Calculated properties

PBE run on MgB₂TiO₆ (space group R-3, #148), (11-20) biaxial strain, ε = -0.8% finished: cell length a = 4.668 Å, c-axis lattice parameter = 14.65 Å, mass density = 3.400 g/cm3, average nearest-neighbor distance = 1.518 Å, shortest bond length from O to its first coordination sphere = 1.385 Å, maximum first-shell bond length around oxygen = 1.387 Å
PBEsol run on ordered ZnSn₀.₅Ge₀.₅O₃ (space group R3, #146) finished: effective mass of electrons = 0.18 m0
SevenNet-l3i5+D3(BJ) (machine-learned potential) run on ZrGeO₄ (space group Cmmm, #65) (remark: without LO-TO splitting) finished: maximum zone-center phonon frequency (no LO-TO splitting) = 759 cm^-1 [measured: ZrGeO4 (I41/a): highest zone-centre phonon 802 cm⁻¹ (powder, Raman spectroscopy)]
PW91 run on Cd₂AsCl (space group P3m1, #156), +2.4% biaxial strain parallel to (0001), zero out-of-plane strain (remark: doubtful) finished: strain energy E_s = 8.283 meV per atom
PBEsol run on Co₃Pd (space group P-3m1, #164) finished: cell volume per atom = 12 A^3/atom
PBEsol run on NiAl₂ (space group I4/mmm, #139), (001) biaxial strain, ε = +0.5% finished: lowest q = 0 optical phonon frequency ν_opt (minus sign if imaginary) = 203.3 cm^-1
PBEsol run on VMoB4 (space group Pmmm) finished: mass density = 6.420 g/cm3, average nearest-neighbor distance = 1.927 Å, cell length a = 3.023 Å, length of lattice vector b = 3.101 Å, c-axis lattice parameter = 5.245 Å, mean bond length between the V site and its 12 nearest neighbours = 2.324 Å
PET-OMat-S (machine-learned potential) run on MnPtGa (space group P6₃/mmc, #194), uniaxial ε_[1-100] = +1%, ε_⊥ = 0 finished: strain energy E_s = 1.007 meV per atom, σ (uniaxial, tension positive) = 2.127 GPa
PBEsol run on beta′-TaRu, +2% biaxial strain parallel to (110), zero out-of-plane strain finished: DOS within ~0.2 eV of E_F = 1.011 states/eV per atom, avg. Fermi velocity v_F = 4.843 10⁵ m/s, strain energy E_s = 20.72 meV per atom, mean biaxial stress (tension positive) = 10.65 GPa
PBE run on Li₃Te₄TaO₁₂ (space group P1, #1), (001) biaxial strain, ε = -0.75% finished: cell length a = 5.632 Å, length of lattice vector b = 6.525 Å, c-axis lattice parameter = 8.032 Å, mass density = 5.171 g/cm3, average nearest-neighbor distance = 1.914 Å, shortest bond length from Li to its first coordination sphere = 1.895 Å
PET-OMAD-S (machine-learned potential) run on Si₅Ge₇ (space group Cm, #8), pressure: 1 GPa finished: cell volume per atom = 21 A^3/atom
LDA run on MoTe2, sheet finished: hole eff. mass (directional harmonic avg.) = 0.657 m0
rSCAN run on Mg₂PbPBr₃ (space group P4/mmm, #123) finished: DOS within ~0.2 eV of E_F = 0.083 states/eV per atom
PET-OMAD-S (machine-learned potential) run on Ga5AlN6 (space group Cm) finished: bulk modulus B_0 = 185 GPa
PBE run on ordered ZnS₀.₂₅Se₀.₂₅Te₀.₅ (space group Pm, #6), pressure: 0.5 GPa finished: cell length a = 6.801 Å, length of lattice vector b = 4.143 Å, c-axis lattice parameter = 7.172 Å, mass density = 5.158 g/cm3, average nearest-neighbor distance = 2.464 Å, mean bond length between the Zn site and its 4 nearest neighbours = 2.545 Å
PBE run on LaLuO₃ (space group P3m1, #156), -2.4% biaxial strain parallel to (0001), zero out-of-plane strain (remark: doubtful) finished: shortest bond length from Lu to its first coordination sphere = 2.156 Å
PET-OMat-S (machine-learned potential) run on Cu₂CdSnO₄ (space group P-3m1, #164), (0001) biaxial strain, ε = +0.75% finished: cell volume per atom = 15 A^3/atom
PET-OMAD-S (machine-learned potential) run on ordered Ge₀.₈Si₀.₂ (space group C2/m, #12) finished: enthalpy of formation = 0.0 eV per atom
PBEsol run on layered hexagonal AlN (space group P63/mmc) finished: cell volume per atom = 10 A^3/atom [measured: AlN (P63mc): volume 10.43 Å³/atom (diffraction)]
PBEsol run on MgO finished: cell volume per atom = 9 A^3/atom [measured: volume 9.34 Å³/atom (296 K, diffraction)]
PBE run on ordered Zn₂Ge₀.₅Si₀.₅O₄ (space group I-4, #82) (remark: doubtful) finished: hole eff. mass (directional harmonic avg.) = 3.232 m0
PBE run on Tb₂Fe₂In (space group C2/c, #15) (remark: 4f levels left out) finished: computed lowest unoccupied minus highest occupied band energy on the Brillouin-zone sampling grid (can exceed the band gap, 0 if smaller than 0.1 eV) = 0.00 eV
HSE06@PBE run on tetragonal BaC2 (space group I4/mmm) finished: computed minimum direct band gap = 3.360 eV
PBE run on α-quartz GeO₂ finished: E − E(P3221) = 0.00 meV per atom
LDA run on Cd₃CS (space group Pmmm, #47) (remark: doubtful: it includes the strain energy of another functional's geometry) finished: enthalpy of formation = 0.5 eV per atom
PBEsol run on Bi₂FeAlO₆ (space group R-3, #148), +2% biaxial strain parallel to (0001), zero out-of-plane strain (remark: doubtful) finished: effective mass of electrons = 2.18 m0
MS2 run on Na₂KTlF₆ (space group Fm-3m, #225) finished: effective mass of electrons = 0.65 m0
r2SCAN run on ordered InP₀.₅As₀.₂₅Sb₀.₂₅ (space group P-42m, #111) finished: cell length a = 6.115 Å, c-axis lattice parameter = 6.128 Å, mass density = 5.203 g/cm3, average nearest-neighbor distance = 2.623 Å
PBE run on TiWN₂ (space group R-3m, #166) finished: cell volume per atom = 10 A^3/atom
PBE run on SrLaInO₄ (space group I4mm, #107) (remark: without LO-TO splitting) finished: maximum zone-center phonon frequency (no LO-TO splitting) = 687 cm^-1
MS2 run on CuAu-ordered CuInTe2 (space group P-4m2) finished: enthalpy of formation = -0.2 eV per atom [measured: CuInTe2 (I-42d): formation enthalpy -0.2775 eV/atom]
PBEsol run on LiScBiNbO₆ (space group Pm, #6) finished: cell volume per atom = 13 A^3/atom